Simulation summary

crystal  symmetry  system  functional  remark  result  lab value
ordered AlP0.25As0.75  Amm2  -  SCAN  -  calculated VBM–CBM gap 1.61 eV  -
Cs4Au2PBi  Amm2  -  PET-MAD-S 1.6 (machine-learned potential)  -  mean atomic volume 39.6 Å3/atom  -
Zn3LaAg2  P6/mmm  -  PET-OMat-S (machine-learned potential)  -  c44 30.76 GPa; νH 0.299; longitudinal sound speed in the polycrystalline material 3.910 km/s; S-wave velocity of the polycrystalline material 2.095 km/s; θD from the mean sound velocity 257.6 K  -
tetragonal NbYO4  I41/a  -  DFT (r2SCAN)  -  lowest optical-branch frequency at the BZ center (negative for an imaginary mode) 109.7 cm⁻¹; one-third of the trace of the high-frequency dielectric tensor 4.420; long-wavelength refractive index n∞ averaged over polarisation directions 2.103; birefringence (ne − no) -0.065  -
YAcRb2Te4  P2/m  -  rMGGAC  -  orientationally averaged effective hole mass (harmonic average) 0.512 m0  -
Al6P4AsSb  P3m1  -  hybrid DFT (HSE06)  -  formation energy -0.59 eV atom⁻¹  -
AlHf2Si2  Immm  (010) biaxial strain, ε∥ = +1.6%, ε⊥ = 0  hybrid DFT (HSE06)  -  calculated VBM–CBM gap 0.00 eV  -
AgTiF6  P-1  (001) in-plane biaxial strain of +1.5%  HISS  -  mean atomic volume 16.3 Å3/atom  unstrained AgTiF6 (P-1): volume 14.10 Å³/atom (diffraction)
Bi2ZrSrO8  C2/m  -  r2SCAN+D3(BJ)-ATM  doubtful  one-third of the trace of the high-frequency dielectric tensor 5.396; long-wavelength refractive index n∞ averaged over polarisation directions 2.323  -
GaPOS3  P1  -  DFT (r2SCAN)  -  lattice parameter along the a axis 5.265 angstrom; unit-cell edge length b 5.624 angstrom; c-axis lattice parameter 5.679 angstrom; ρ 2.794 g/cc; mean nearest-neighbor separation 1.855 angstrom; smallest first-neighbour distance of sulfur 2.043 angstrom  -
PbMg2S3  P-3m1  -  PET-OMat-S (machine-learned potential)  -  formation energy -1.09 eV atom⁻¹  -
Pt2Ta  Cmcm  -  DFT (r2SCAN)  -  N(E) within ~0.2 eV of EF 0.356 states/eV per atom; orientationally averaged unscreened plasma frequency 4.360 eV; bulk resistivity × MFP, directional mean 15.80 10⁻¹⁶ Ω m²  -
CsZnBiF6  P312  -  hybrid DFT (HSE06)  without LO-TO splitting  top zone-centre optical mode 438 cm⁻¹  -
SnNiO3  R-3  uniaxial strain ε = -1.5% along [11-20]  PET-OMat-S (machine-learned potential)  -  mean atomic volume 11.5 Å3/atom  -
RhPb2  Fm-3m  -  PET-OMAD-S (machine-learned potential)  -  formation energy -0.02 eV atom⁻¹  -
FeCo3  R-3m  -  DFT (r2SCAN)  -  net magnetization 2.06 μB/atom  -
V5Ni  P2/m  -  DFT (r2SCAN)  -  formation energy -0.06 eV atom⁻¹  -
CuInAu2Sn2  R3m  on the lattice of AgInAu2Sn2  DFT (PBEsol)  -  N(E) within ~0.2 eV of EF 0.336 states/eV per atom; orientationally averaged unscreened plasma frequency 6.123 eV; free-carrier plasma energy in the ab plane 6.197 eV; intraband plasma energy for polarisation parallel to the c axis 5.971 eV; bulk resistivity × MFP, directional mean 13.15 10⁻¹⁶ Ω m²; in-plane ρ0 × λ (⊥ c) 12.92 10⁻¹⁶ Ω m²  -
Cu2CaSiS4  I-42m  -  DFT (LDA)  -  c13 71.16 GPa; c33 60.20 GPa; c44 23.37 GPa; νH 0.398; longitudinal sound speed in the polycrystalline material 5.016 km/s; S-wave velocity of the polycrystalline material 2.061 km/s  -
corundum-type V2O3  -  (10-10) in-plane biaxial strain of -3.6%  PET-OMat-S (machine-learned potential)  without LO-TO splitting  top zone-centre optical mode 685 cm⁻¹  -
B19 AuTi  -  (100) in-plane biaxial strain of -2%  DFT (PBEsol)  -  mean atomic volume 15.9 Å3/atom  unstrained AuTi (Pm-3m): volume 17.23 Å³/atom (diffraction)
SnPdNi2  Cmcm  -  rSCAN  -  N(E) within ~0.2 eV of EF 0.484 states/eV per atom  -
Ni2HfSi3  P-4m2  -  SevenNet-l3i5 (machine-learned potential)  -  mean atomic volume 14.9 Å3/atom  -
MgBe3SeTe3  R3m  -  DFT (r2SCAN)  -  lowest optical-branch frequency at the BZ center (negative for an imaginary mode) 38.98 cm⁻¹; one-third of the trace of the high-frequency dielectric tensor 6.207; long-wavelength refractive index n∞ averaged over polarisation directions 2.491; birefringence (ne − no) -0.002  -